Crystal & Space group & System & experiment & Functional & Remark & Result \\
\hline
orthorhombic Pb1 Si5 Sn2 & Cmm2, No. 35 & - & - & SevenNet-0 (machine-learned potential) & doubtful: it relaxed to a cell whose proportions differ from the given one's by over 8% & B0 58 GPa \\
C6Cl4O2 & P21/c & at 1.5 GPa & C6Cl4O2 (P21/c) at ambient pressure: highest zone-centre phonon 1690 cm⁻¹ (powder, FTIR absorption) & HSE06+D3(BJ) & without LO-TO splitting & highest Γ-point phonon frequency 1784 1/cm \\
güggenite (MgCu2O3) & - & +0.5% uniaxial strain along [100] & unstrained MgCu2O3 (Pmmn): volume 9.94 Å³/atom (diffraction) & optPBE-vdW & - & average volume per atom 10.4 Å^3/atom \\
PbHfSiO5 & C2/c & +0.75% biaxial strain in the (100) plane & - & PBEsol & - & harmonic mean of the directional hole effective masses 1.282 m₀; energy difference ΔE with respect to the unstrained lattice 1.223 meV atom⁻¹; average of the two in-plane principal stresses (tension taken as positive) 2.225 GPa \\
orthorhombic Ir1 Mn5 & Cmmm, No. 65 & - & - & LDA & doubtful: it includes the strain energy of another functional's geometry & enthalpy of formation 0.37 eV/atom \\
cubic Al4 Ca1 Mg1 & F-43m, No. 216 & - & - & r2SCAN & - & wavenumber of the lowest-lying optical phonon at the Brillouin zone centre (negative if imaginary) 155.8 1/cm \\
TiTa2NbS8 & P2/m & - & - & rVV10 & - & wavenumber of the lowest-lying optical phonon at the Brillouin zone centre (negative if imaginary) 29.28 1/cm \\
tetragonal Cd1 Cr1 Pt2 & P4/mmm, No. 123 & - & - & SevenNet-l3i5 (machine-learned potential) & - & average volume per atom 16.2 Å^3/atom \\
tetragonal Er1 Ir1 Si3 & I4mm, No. 107 & -1.6% uniaxial strain along [001] & - & r2SCAN & - & electronic density of states near the Fermi level (within about 0.2 eV) 1.108 states/eV per atom; spin polarization near the Fermi level -78.57 %; maximum local spin moment 2.569 μ_B; energy difference ΔE with respect to the unstrained lattice 2.532 meV atom⁻¹; uniaxial stress σ (positive in tension) -2.917 GPa \\
tetragonal Cu2 Ge1 Sb2 Si1 Ti2 & P-4m2, No. 115 & on the lattice of Zr2Cu2GeSiSb2 & - & PET-OMat-S (machine-learned potential) & - & B0 64 GPa \\
pyrochlore Lu2V2O7 & - & - & ordered moment 0.95 μB (powder, for V, 5 K, SQUID saturation moment per V) & vdW-DF2 & - & electronic density of states near the Fermi level (within about 0.4 eV) 0.397 states/eV per atom; spin polarization near the Fermi level 93.44 %; maximum local spin moment 0.965 μ_B \\
Co2Ru2GeSi & P4mm & - & - & TM & doubtful & enthalpy of formation -0.03 eV/atom \\
monoclinic Hf1 Nb1 Se2 Te2 & C2/m, No. 12 & -0.5% biaxial strain in the (100) plane & - & r2SCAN+rVV10 & - & distance from Nb to its farthest first-shell neighbor 2.806 angstrom; (100) out-of-plane strain 0.317 % \\
monoclinic Pb3 Ru7 & C2/m, No. 12 & - & - & r2SCAN & - & electronic density of states near the Fermi level (within about 0.2 eV) 1.162 states/eV per atom \\
cubic O1 Zn1 & Pm-3m, No. 221 & - & - & WC & - & electronic density of states near the Fermi level (within about 0.2 eV) 0.266 states/eV per atom; average electron speed at the Fermi level 1.470 10⁵ m/s \\
Cu4Ag2Al9 & C2/m & - & - & PBEsol & - & average volume per atom 14.7 Å^3/atom \\